DFT results

DFT-LDA predicts that VNi₂Si₃ (No. 115) has a density of states within about 0.4 eV of the Fermi level of 0.672 states/eV per atom. mBEEF predicts that MoAs (No. 63) (lattice fixed to that of NbAs) has a density of states within about 0.4 eV of the Fermi level of 0.733 states/eV per atom. N12 predicts that Ta₆W₅Nb (No. 71) (-1.5% biaxial strain parallel to (001), zero out-of-plane strain) has a density of states within about 0.4 eV of the Fermi level of 0.849 states/eV per atom. GGA-PBEsol gives Y5Rh2O12 (C2/m) a density of states within about 0.4 eV of the Fermi level of 0.401 states/eV per atom and a spin polarisation near the Fermi level of -25.07 %. r²SCAN predicts that Au₂CuAlTe₄ (No. 39) (P = 1 GPa) has a density of states within about 0.4 eV of the Fermi level of 0.510 states/eV per atom. GFN1-xTB (tight binding) predicts that VWMo₂Se₈ (No. 44) (remark: doubtful: it relaxed to a cell whose proportions differ from the given one's by over 8%) has a density of states within about 0.4 eV of the Fermi level of 0.469 states/eV per atom. r²SCAN gives UPd₂Si₂ (No. 139) a density of states within about 0.4 eV of the Fermi level of 1.123 states/eV per atom and a largest spin moment on one atom of 2.239 μB. Experiment gives it an ordered moment of 2.2 μB (for U, give or take 0.1, at 5 K, by neutron diffraction, on a single crystal). GGA-PBEsol gives Cr2NiAg (P4/mmm) a density of states within about 0.4 eV of the Fermi level of 1.138 states/eV per atom, a largest spin moment on one atom of 2.168 μB, a magnetocrystalline anisotropy (positive for an easy axis) of 0.034 meV/atom, a magnetocrystalline anisotropy per volume (positive for an easy axis) of 0.429 MJ/m³, an orbital moment of the most magnetic element of -0.011 μB and a shear modulus (Hill average) of 84.94 GPa. HSE predicts that Nb8Co4SnSb3 (Cm) (-2.4% biaxial strain in the (100) plane) (remark: doubtful: the cell's symmetry or starting geometry may have kept it from a lower structure) has a density of states within about 0.4 eV of the Fermi level of 0.514 states/eV per atom, an energy relative to the unstrained cell of 34.32 meV/atom and a mean in-plane stress, positive in tension of -2.844 GPa. r²SCAN gives SrNiPdAlSi (No. 28) a density of states within about 0.4 eV of the Fermi level of 0.582 states/eV per atom. GGA-PBEsol predicts that CrSb₂O₆ (No. 136) has a density of states within about 0.4 eV of the Fermi level of 0.221 states/eV per atom, a spin polarisation near the Fermi level of -19.87 % and a largest spin moment on one atom of 2.613 μB. HSEsol predicts that Fe₃Ir₂PdNi₆ (No. 25) has a density of states within about 0.4 eV of the Fermi level of 0.276 states/eV per atom, a spin polarisation near the Fermi level of 5.98 % and a largest spin moment on one atom of 3.561 μB. GGA-PBEsol gives ScNi3Ga2 (P63/mmc) a density of states within about 0.4 eV of the Fermi level of 0.505 states/eV per atom, a shear modulus (Hill average) of 69.77 GPa, a Young's modulus (Hill average) of 181.2 GPa, an elastic constant C11 of 269.3 GPa, an elastic constant C12 of 122.9 GPa and an elastic constant C13 of 92.54 GPa. HSE predicts that Zr₈Ru₃Pd (No. 123) has a density of states within about 0.4 eV of the Fermi level of 0.652 states/eV per atom. r²SCAN gives TaNb₂MoW₁₂ (No. 69) (P = 12 GPa) a density of states within about 0.4 eV of the Fermi level of 0.393 states/eV per atom. TM gives HfZrTi₆Mn₄ (No. 139) (P = 20 GPa) (remark: doubtful: the average over energy may be far from the value at the Fermi level itself, and can even change the other way) a density of states within about 0.4 eV of the Fermi level of 1.088 states/eV per atom. HSE predicts that Ba₆Re₂N₆O (No. 148) (+1.6% biaxial strain parallel to (0001), zero out-of-plane strain) has a density of states within about 0.4 eV of the Fermi level of 0.404 states/eV per atom and a largest spin moment on one atom of 0.090 μB. r²SCAN predicts that Zr₃TiSb₄ (No. 187) (P-6m2 site ordering, fraction of unlike pairs = 0%) has a density of states within about 0.4 eV of the Fermi level of 0.557 states/eV per atom and an energy relative to the P3m1 order of 0.804 meV/atom. HSE12 gives Pd₅AuSn₃ (No. 193) a density of states within about 0.4 eV of the Fermi level of 0.231 states/eV per atom. r²SCAN predicts that Co4CuSe8 (F-43m) (+2.4% uniaxial strain along [001]) has a density of states within about 0.4 eV of the Fermi level of 0.516 states/eV per atom, an energy relative to the unstrained cell of 1.894 meV/atom and a uniaxial stress, positive in tension of 1.512 GPa. GGA-PBEsol gives Sc₈AsP₃S₄ (No. 166) a density of states within about 0.4 eV of the Fermi level of 0.359 states/eV per atom, a shear modulus (Hill average) of 68.61 GPa, a Young's modulus (Hill average) of 168.4 GPa, an elastic constant C11 of 190.4 GPa, an elastic constant C12 of 51.88 GPa and an elastic constant C13 of 68.78 GPa. GGA-PBEsol gives UAs2 (Pnma) (+1.2% biaxial strain in the (100) plane) a density of states within about 0.4 eV of the Fermi level of 1.911 states/eV per atom, a spin polarisation near the Fermi level of 78.42 %, a largest spin moment on one atom of 1.733 μB, an energy relative to the unstrained cell of 2.154 meV/atom and a mean in-plane stress, positive in tension of 1.191 GPa. When unstrained UAs2 (P4/nmm) is measured, the ordered moment is 1.6 μB (for U, 4.2 K). optB88-vdW gives Fe₂Ni₉Pb (No. 123) (lattice fixed to that of Fe₂Ni₉Ge) a density of states within about 0.4 eV of the Fermi level of 0.840 states/eV per atom, a spin polarisation near the Fermi level of -43.22 % and a largest spin moment on one atom of 2.753 μB. r²SCAN predicts that In3NAsSb (Cm) (Cm order with 67% unlike pairs) has a density of states within about 0.4 eV of the Fermi level of 0.163 states/eV per atom and an energy relative to the Cm order with 33% unlike pairs of -69.75 meV/atom. HSE06+D3(BJ) predicts that Sn₄S₅Se₂Te (No. 156) has a density of states within about 0.4 eV of the Fermi level of 0.093 states/eV per atom. AM05 gives Sr₂Ni₄Mg₃Zn₃ (No. 191) a density of states within about 0.4 eV of the Fermi level of 0.517 states/eV per atom and an energy relative to the Cmmm order of 6.929 meV/atom. r2SCAN+SOC predicts that Ti₇P₃ (No. 186) has a density of states within about 0.4 eV of the Fermi level of 0.870 states/eV per atom. AM05 gives AgAuCu₃In (No. 156) a density of states within about 0.4 eV of the Fermi level of 0.292 states/eV per atom. HSE gives Ti4Ir2Si3Ge (Immm) a density of states within about 0.4 eV of the Fermi level of 0.307 states/eV per atom. HSE gives SrCaMg₂Cu₄ (No. 123) (under uniaxial strain of +2% in the [100] direction) a density of states within about 0.4 eV of the Fermi level of 0.335 states/eV per atom. MS-B86bl gives WTiSi₂C₄ (No. 156) (P3m1 site ordering, fraction of unlike pairs = 10%) a density of states within about 0.4 eV of the Fermi level of 0.293 states/eV per atom. GGA-PBEsol gives MgCd3Te4 (P21/m) a density of states within about 0.4 eV of the Fermi level of 0.395 states/eV per atom.